Computed values

1. monoclinic GeSi5N8 [Pm, No. 6]: PBEsol mean atomic volume 10.8 Å³ per atom
2. Pt3NiAl6 [P3m1]: PET-OMat-S (machine-learned potential) mean atomic volume 15.7 Å³ per atom
3. rhombohedral CoNiSi4 [R-3m, No. 166]: PBEsol mean atomic volume 12.7 Å³ per atom
4. monoclinic cobalt diarsenide [P21/c, No. 14]: PBEsol mean atomic volume 15.0 Å³ per atom [lab value: volume = 15.42 Å³/atom (diffraction)]
5. monoclinic Nb2AsN [Pc, No. 7]: PBE mean atomic volume 15.5 Å³ per atom
6. rhombohedral MgCdZn2S4 [R3m, No. 160]: PET-OMAD-S (machine-learned potential) mean atomic volume 21.4 Å³ per atom
7. cubic Cs3SF [Pm-3m, No. 221]: PBE mean atomic volume 37.5 Å³ per atom
8. KTaO3 [Pm-3m]: r2SCAN mean atomic volume 12.8 Å³ per atom [lab value: volume = 12.69 Å³/atom (298 K, diffraction)]
9. tetragonal Zn6Te5Se [P-4m2, No. 115]: PBEsol mean atomic volume 26.9 Å³ per atom
10. orthorhombic Nb2Co2NiPtSi4 [C222, No. 21]: PBEsol mean atomic volume 13.2 Å³ per atom
11. cubic copper [Fm-3m, No. 225]: EAM (force field) mean atomic volume 11.8 Å³ per atom [lab value: volume = 11.81 Å³/atom (diffraction)]
12. RbNa3Mg4F12 [Im-3m]: PBE mean atomic volume 12.7 Å³ per atom
13. rhombohedral TaGe2Sb [R3m, No. 160]: PET-OMat-S (machine-learned potential) (remark: doubtful: it relaxed to a cell whose proportions differ from the given one's by over 8%) mean atomic volume 21.2 Å³ per atom
14. SnSiO4 [C2221]: PBEsol mean atomic volume 16.2 Å³ per atom
15. rhombohedral CdHgSTe [R3m, No. 160]: PBEsol mean atomic volume 29.5 Å³ per atom
16. orthorhombic Al4PAs3 [Pmm2, No. 25]: PBE mean atomic volume 22.8 Å³ per atom
17. rhombohedral NaCrSe2 [R-3m, No. 166]: SevenNet-l3i5 (machine-learned potential) mean atomic volume 21.1 Å³ per atom [lab value: volume = 20.50 Å³/atom (300 K, diffraction)]
18. B2NAs [C2/m]: PET-MAD-S 1.6 (machine-learned potential) (remark: doubtful: it relaxed to a cell whose proportions differ from the given one's by over 8%) mean atomic volume 10.7 Å³ per atom
19. zinc-blende gallium nitride: GFN1-xTB (tight binding) mean atomic volume 12.9 Å³ per atom [lab value: GaN (P63mc): volume = 11.52 Å³/atom (diffraction)]
20. cubic sodium [Pm-3n, No. 223]: PBE mean atomic volume 37.4 Å³ per atom [lab value: Na (Im-3m): volume = 37.98 Å³/atom (78 K, diffraction)]
21. InGaAsSb [Cm]: r2SCAN mean atomic volume 28.7 Å³ per atom
22. InAl5As6 [Pmm2]: SevenNet-l3i5 (machine-learned potential) mean atomic volume 24.6 Å³ per atom
23. orthorhombic HfTiC [Cmmm, No. 65]: PET-OMat-S (machine-learned potential) mean atomic volume 14.8 Å³ per atom
24. TiTaSi4 [F222]: PBE mean atomic volume 14.5 Å³ per atom